First-principles data

According to PBE+D3, luzonite-type InGa3As4 (+2.4% biaxial strain in the (001) plane) (remark: doubtful: it includes the strain energy of another functional's geometry) has an elastic strain energy of 1.722 meV atom⁻¹.
At the GGA-PBE level, In2AlSb3 in I-4m2, #119 (remark: doubtful) shows a second-order elastic constant C44 of 27.18 GPa, a Poisson's ratio (Hill) of 0.277, a HV (empirical estimate) of 3.124 GPa, a polycrystalline longitudinal sound velocity of 3.652 km/s, a transverse wave speed cT in a polycrystalline solid of 2.030 km/s and a Debye temperature derived from elastic moduli of 207.2 K.
According to GGA-PBE, Zn3InGaO6 in R3m, #160 (+2% uniaxial strain along [0001]) has a lattice parameter a of 3.320 angstrom, a c-axis lattice parameter of 42.89 angstrom, a crystal density of 5.801 g cm⁻³, an average nearest-neighbor distance of 2.016 angstrom, a shortest O–neighbor distance in the first coordination shell of 1.917 angstrom and a d_max from O to its first coordination shell of 2.222 angstrom.
At the PET-OMat-S (machine-learned potential) level, ZrGa2-type TiAl2 (-2.4% uniaxial strain along [100]) (remark: without LO-TO splitting) shows a highest-frequency Γ mode without LO–TO splitting of 353 cm^-1.
At the HSE06@PBE level, LuTaO4 in P-4m2, #115 shows a calculated band gap of 4.55 eV.
According to GGA-PBEsol, HfTi2N3 in C2/m (Immm order) has a DOS within ~0.4 eV of EF of 0.410 states/eV per atom.
At the PW91 level, LaCuOS in P4/nmm, #129 (remark: doubtful) shows a conduction-band effective mass of 0.71 m₀.
At the DFT-LDA level, PbBi2TiO6 in R3, #146 (+2% biaxial strain in the (0001) plane, other dimensions held) (remark: doubtful) shows a conduction-band effective mass of 0.91 m₀.
At the DFT-LDA level, AgAl2Au in Cmmm, #65 shows an atomic volume of 16.4 A^3/atom.
According to r2SCAN+D3(BJ), Mo4Se7Te in Cm, #8 has an atomic volume of 21.1 A^3/atom.
At the GGA-PBEsol level, NiCo2Si6 in Immm, #71 shows an atomic volume of 12.6 A^3/atom.
At the PET-OMat-S (machine-learned potential) level, Ti2TaNi3Ge3 in Amm2, #38 shows a compression modulus of 163 GPa.
At the HSE06 hybrid DFT level, Cd2SeTe in P3m1, #156 shows a calculated band gap of 0.98 eV.
According to WC, NbO2 in Fm-3m (at 6 GPa) has a DOS within ~0.2 eV of EF of 1.123 states/eV per atom and an average Fermi velocity of 1.963 10⁵ m/s.
According to GGA-PBEsol, InGaN2 in P3m1, #156 (+1.2% shear strain between [0001] and [1-100]) (remark: without LO-TO splitting) has a highest-frequency Γ mode without LO–TO splitting of 646 cm^-1.
According to rigid-ion Morse (force field), SrTiO3 in Amm2, #38 (at 1.5 GPa) has an atomic volume of 12.0 A^3/atom. When SrTiO3 (Pm-3m) at ambient pressure is measured, the volume is 11.85 Å³/atom (diffraction).